DFT results

| crystal | space group | case | functional | remark | result | experimental value |
|---|---|---|---|---|---|---|
| YbLa2O4I | P4/mmm, No. 123 | - | MACE-MPA-0 (machine-learned potential) | - | energy of formation -2.92 eV per atom | - |
| SnSi4Ge4C | Cm, No. 8 | +1.5% isotropic strain within the (100) plane | HSE06 | - | volume 20.4 Å³ per atom | - |
| GeP2 | Pa-3, No. 205 | - | HSEsol | - | theoretical band gap 0.00 eV | - |
| VAu2 | Cmcm, No. 63 | -1.5% [100] uniaxial strain | HSE06 | doubtful | volume 17.0 Å³ per atom | unstrained VAu2 (Cmcm): volume = 15.93 Å³/atom (diffraction) |
| Ti2CoMg | F-43m, No. 216 | - | PBEsol+SOC | - | net moment 0.29 μB per atom | - |
| KHgCl3 | Pm-3m, No. 221 | - | vdW-DF3-opt2 | - | energy of formation -1.24 eV per atom | KHgCl3 (phase not stated): formation enthalpy = -671.1 kJ/mol |
| Ru3Co2 | I4/mmm, No. 139 | -2.4% [001] uniaxial strain | LDA | - | energy relative to the unstrained cell 6.427 meV/atom; uniaxial stress, positive in tension -6.996 GPa | - |
| TiFe4In | F-43m, No. 216 | - | r2SCAN | doubtful | lattice constant a 6.916 Å; density 7.752 g/cm³; mean distance to the nearest neighbour 2.581 Å | - |
| MoRu8 | I4/mmm, No. 139 | - | HSE03 | - | volume 13.5 Å³ per atom | - |
| CoNi3Ge2 | P4mm, No. 99 | - | PET-OMat-S (machine-learned potential) | without LO-TO splitting | top optical phonon 311 cm⁻¹ | - |
| Ca2Au2Ag3 | C2/m | - | r2SCAN | - | energy of formation -0.48 eV per atom | - |
| RbRhS2 | R3m, No. 160 | - | BEEF-vdW | - | energy of formation -0.76 eV per atom | - |
| LiGeP | P63mc, No. 186 | - | HSE06 | - | theoretical smallest direct gap 2.058 eV | - |
| NbNi7 | Fm-3m, No. 225 | - | r2SCAN | - | net moment 0.28 μB per atom | - |
| Mn3P4 | Immm, No. 71 | - | LDA | - | net moment 0.54 μB per atom | - |
| Fe6N | P-31m, No. 162 | - | SevenNet-l3i5 (machine-learned potential) | - | bulk modulus 180 GPa | - |